[r2SCAN meta-GGA] Sn3HgTeSe3 (Amm2, No. 38), at the lattice parameters of PbSn3TeSe3: mean distance to the nearest neighbour = 2.931 Å, mean distance from the Hg site to its 6 nearest neighbours = 3.124 Å
[PET-OMat-S (machine-learned potential)] Ni2AuIn2 (P3m1): volume = 17 Å³ per atom
[DFT (PBEsol)] SmSF (P4/nmm, No. 129), 4 GPa: density of states within about 0.2 eV of the Fermi level = 2.899 states/eV per atom, spin polarisation near the Fermi level = 99.28 %, largest spin moment on one atom = 5.102 μB
[HSE12s] Mn2WGe (P4/mmm, No. 123), +2.25% isotropic strain within the (001) plane: theoretical band gap = 0.0 eV
[MACE-MPA-0 (machine-learned potential)] MgZnPI (Pmm2) (remark: without LO-TO splitting): highest zone-center phonon = 348 cm⁻¹
[MS0] Ge2H6O2S (Cmcm), -0.75% uniaxial strain along [010]: hole mass (harmonic mean over directions) = 1.638 m_e
[DFT (PBEsol)] ordered RbSr0.5Ca0.5As0.5P0.5 (Pm, No. 6), +1.5% [100] uniaxial strain: volume = 35 Å³ per atom
[r2SCAN+rVV10] ScBi2SbTe6 (Pm, No. 6): mean distance from the Sc site to its 6 nearest neighbours = 2.966 Å
[r2SCAN+rVV10] CrAlF6 (P4/mmm), P4/mmm order with 67% unlike pairs: largest spin moment on one atom = 2.500 μB, energy relative to the Fm-3m order = 10.39 meV/atom
[DFT (PBEsol)] ZrSi2-type HfGe2, -1.5% [100] uniaxial strain: volume = 17 Å³ per atom; vs experimental value: unstrained HfGe2 (Cmcm): volume = 18.03 Å³/atom (diffraction)
[HSE06 hybrid DFT] ordered In0.25Ga0.375Al0.375N (P3m1, No. 156): volume = 12 Å³ per atom
[DFT (PBEsol)] NbTa2ZrHfC5 (Imm2, No. 44), -1.5% isotropic strain within the (001) plane: volume = 11 Å³ per atom
[HSE06 hybrid DFT] ordered Hf1.5Zr3Ti1.5FeSe2 (P31m, No. 157), 3 GPa: theoretical band gap = 0.0 eV
[r2SCAN-L] PdPtCoRu (Pmmm, No. 47), at the lattice parameters of FeCoPtPd: density of states within about 0.2 eV of the Fermi level = 1.244 states/eV per atom, mean Fermi velocity = 3.206 10⁵ m/s, spin polarisation near the Fermi level = -19.54 %, largest spin moment on one atom = 1.879 μB
[SevenNet-l3i5 (machine-learned potential)] WCu4 (I4/m): shear modulus (Hill average) = 44.83 GPa, Young's modulus (Hill average) = 124.3 GPa, elastic constant C11 = 234.8 GPa, elastic constant C12 = 147.9 GPa, elastic constant C13 = 160.6 GPa, elastic constant C33 = 243.9 GPa
[TASK] Al4CuAg2 (R3m, No. 160), -2% isotropic strain within the (0001) plane (remark: doubtful): density of states within about 0.2 eV of the Fermi level = 0.244 states/eV per atom